Calculated properties

GGA-PBE gives PtFeCoNi (Pmm2) a total magnetic moment per atom of 1.36 μB per atom. When Fe0.25Co0.25Ni0.25Pt0.25 (alloy, Fm-3m) is measured, the saturation moment per atom is 1.464 μB (magnetization isotherm at 50 K).
r²SCAN gives GeMnO3 (R-3) a total magnetic moment per atom of 0.60 μB per atom.
revTPSS predicts that CoCu (P63/mmc) has a total magnetic moment per atom of 0.79 μB per atom.
LDA (VWN) gives nickel (Fm-3m) a total magnetic moment per atom of 0.63 μB per atom. When it is measured, the saturation moment per atom is 0.6 μB (fcc).
mBJ predicts that ZnNi3O4 (R-3m) (ε_biax = +2% in the (0001) plane) has a total magnetic moment per atom of 0.00 μB per atom.
DFT-LDA predicts that MnCoPd3Pt3 (Pmm2) has a total magnetic moment per atom of 0.95 μB per atom.
MS2 predicts that FeCo2 (P-3m1) has a total magnetic moment per atom of 1.99 μB per atom.
GGA-PBEsol predicts that CoPdB (Ima2) has a total magnetic moment per atom of 0.21 μB per atom.
optB86b-vdW predicts that Nb2RuCo (P4/mmm) (remark: not the ground state) has a total magnetic moment per atom of 0.39 μB per atom.
PBE+U gives CsFeCrF6 (Imma) a total magnetic moment per atom of 0.00 μB per atom.
GGA-PBEsol gives MnFeNi6 (P4/mmm) a total magnetic moment per atom of 1.22 μB per atom.
GGA-PBEsol predicts that Sr2TiMnO6 (P4/mmm) (-1.2% uniaxial strain along [110]) (remark: not the ground state) has a total magnetic moment per atom of 0.30 μB per atom.